Calculated properties

Within r2SCAN+rVV10, SnTe3 [P4/nmm] (started as P4/nmm) is found to have a lattice constant a of 4.407 Å, a lattice constant c of 13.03 Å, a density of 6.582 g/cm³, a mean distance to the nearest neighbour of 3.083 Å and a shortest distance from Sn to another atom of 3.049 Å. Rh₃Cu₇ [Cm] was studied in GGA-PBEsol, where its lattice constant a equals 15.53 Å, its lattice constant b equals 2.609 Å, its lattice constant c equals 6.168 Å, its density equals 10.31 g/cm³, its mean distance to the nearest neighbour equals 2.522 Å and its β of the conventional cell equals 103.8 °. Within HSE, wolframite-type magnesium tungstate (+0.5% isotropic strain within the (001) plane) is found to have a lattice constant a of 4.713 Å, a lattice constant b of 5.713 Å, a lattice constant c of 4.912 Å, a density of 6.835 g/cm³, a mean distance to the nearest neighbour of 1.873 Å and a shortest distance from W to its first shell of neighbours of 1.790 Å. In the lab, MgWO4 (wolframite, P2/c) shows a = 4.689, b = 5.675, c = 4.928 Å (powder x-ray diffraction, on the paper's own axes). In the lab, unstrained MgWO4 (P2/c) shows a density of 6.89 g/cm³. BaSiSe₃ [C2/m] was studied in HSE, where its lattice constant a equals 11.53 Å, its lattice constant b equals 9.413 Å, its lattice constant c equals 5.440 Å, its density equals 4.540 g/cm³, its mean distance to the nearest neighbour equals 2.466 Å and its β of the conventional cell equals 94.36 °. stannite Cu₂CdSiTe₄ [I4̄2m] was studied in HSE, where its lattice constant a equals 6.162 Å, its lattice constant c equals 11.92 Å, its density equals 5.710 g/cm³, its mean distance to the nearest neighbour equals 2.592 Å, its shortest distance from Cd to its first shell of neighbours equals 2.849 Å and its longest distance from Cd to its first shell of neighbours equals 2.849 Å. Experimentally, Cu2CdSiTe4 (I-42m) has a = 6.12, c = 11.79 Å (tetragonal) and a density of 5.86 g/cm³ (stannite, 300 K, X-ray). TaNb₆WC₄ [P3m1] (-1% isotropic strain within the (0001) plane) was studied in r²SCAN, where its lattice constant a equals 3.090 Å, its lattice constant c equals 19.82 Å, its density equals 9.831 g/cm³, its mean distance to the nearest neighbour equals 2.173 Å, its shortest distance from W to its first shell of neighbours equals 2.126 Å and its longest distance from W to its first shell of neighbours equals 2.126 Å. Within HSE, chalcopyrite silver indium selenide [I4̄2d] (uniaxial [001] strain of +0.8%) is found to have a lattice constant a of 6.144 Å, a lattice constant c of 11.99 Å, a density of 5.586 g/cm³, a mean distance to the nearest neighbour of 2.623 Å, a shortest distance from Se to its first shell of neighbours of 2.605 Å and a longest distance from Se to its first shell of neighbours of 2.674 Å. Measurements on unstrained AgInSe2 (chalcopyrite, I-42d) find a = 6.102, c = 11.69 Å (298 K) and a density of 5.81 g/cm³ (X-ray). Within GGA-PBEsol, CrPt [P4/mmm] (-2% uniaxial strain along [001]) is found to have a lattice constant a of 2.671 Å, a lattice constant c of 3.742 Å, a density of 15.37 g/cm³, a mean distance to the nearest neighbour of 2.659 Å, a shortest distance from Pt to its first shell of neighbours of 2.659 Å and a longest distance from Pt to its first shell of neighbours of 2.671 Å. Within r²SCAN, L12 Ni₃Sn is found to have a lattice constant a of 3.691 Å, a density of 9.731 g/cm³, a mean distance to the nearest neighbour of 2.610 Å, a shortest distance from Sn to its first shell of neighbours of 2.610 Å and a longest distance from Sn to its first shell of neighbours of 2.610 Å. When it is measured, a = 3.735 Å (diffraction). Within HSE06+D3, C₁₀H₈BCl₂N₂ [P1̄] (P = 4 GPa) is found to have a lattice constant a of 6.400 Å, a lattice constant b of 8.273 Å, a lattice constant c of 8.792 Å, a density of 1.853 g/cm³, a mean distance to the nearest neighbour of 1.213 Å and a shortest distance from N to its first shell of neighbours of 1.342 Å. Experiment gives C10H8BCl2N2 (P-1) a = 6.899, b = 8.749, c = 9.278 Å (100 K, X-ray diffraction, on the paper's own axes). Within r²SCAN, palladosilicide (palladium silicide) is found to have a lattice constant a of 6.471 Å, a lattice constant c of 3.501 Å, a density of 9.454 g/cm³, a mean distance to the nearest neighbour of 2.461 Å, a shortest distance from Si to its first shell of neighbours of 2.411 Å and a longest distance from Si to its first shell of neighbours of 2.651 Å. Experiment gives Pd2Si (P-62m) a = 6.496, c = 3.433 Å (Fe2P type) and a density of 9.59 g/cm³. YSc₇N₈ [R3̄m] was studied in r²SCAN, where its lattice constant a equals 3.225 Å, its lattice constant c equals 63.19 Å, its density equals 4.514 g/cm³ and its mean distance to the nearest neighbour equals 2.274 Å.